Simulation summary

| Compound | Symmetry | System | Method | Remark | Total magnetic moment per atom [Bohr magnetons per atom] | lab value |
|---|---|---|---|---|---|---|
| Co<sub>8</sub>NbMo<sub>2</sub>Ti | P3m1 | - | PBEsol | doubtful | 0.1 | - |
| NbTiHf<sub>2</sub>O<sub>8</sub> | Cm | - | PBEsol | - | 0.0 | - |
| PdFe<sub>3</sub>Li<sub>3</sub>O<sub>8</sub> | R-3m | - | SCAN | - | 1.0 | - |
| alpha-Co | P6<sub>3</sub>/mmc | - | PBEsol | - | 1.6 | saturation moment per atom 1.715 μB (single crystal, Magnetic balance from -183 degC up) |
| Ni<sub>2</sub>CdO<sub>4</sub> | Fd-3m | alternating spin-up and spin-down (001) planes | WC | - | 0.2 | - |
| Ni<sub>5</sub>CoFe<sub>2</sub> | Pmmm | -1.6% isotropic strain within the (100) plane | PBE | - | 1.3 | - |
| NaSr2Fe3O6 | Fmmm | - | PBE+U | - | 0.0 | - |
| HfMnO<sub>3</sub> | R-3 | - | PBE | - | 0.0 | - |
| Ba2Zr2Co3O8 | I4/mmm | - | PBE | - | 0.2 | - |
| NiCrTe<sub>2</sub> | P-3m1 | ε_[11-20] = -3%, uniaxial | PBEsol | - | 0.6 | - |
| Mn2P2O7 | P21/c | - | HSE06 | not the ground state | 0.9 | - |
| MnSbSe<sub>2</sub>I | C2/m | alternating spin-up and spin-down (001) planes | r²SCAN | - | 0.0 | - |
| VMo<sub>3</sub>S<sub>5</sub>Se<sub>3</sub> | P3m1 | - | PBE+D3(BJ) | - | 0.1 | - |
| cubic perovskite CoLaO<sub>3</sub> | - | - | rSCAN | doubtful | 0.3 | CoLaO3 (phase not stated): saturation moment per atom 0.14 μB (film, 10 K, epitaxially strained on LSAT(111)) |
| MnLiPO<sub>4</sub> | I-4 | - | HSE06 | - | 0.7 | - |
| orthorhombic VCrO<sub>4</sub> | - | - | HSEsol | - | 0.5 | - |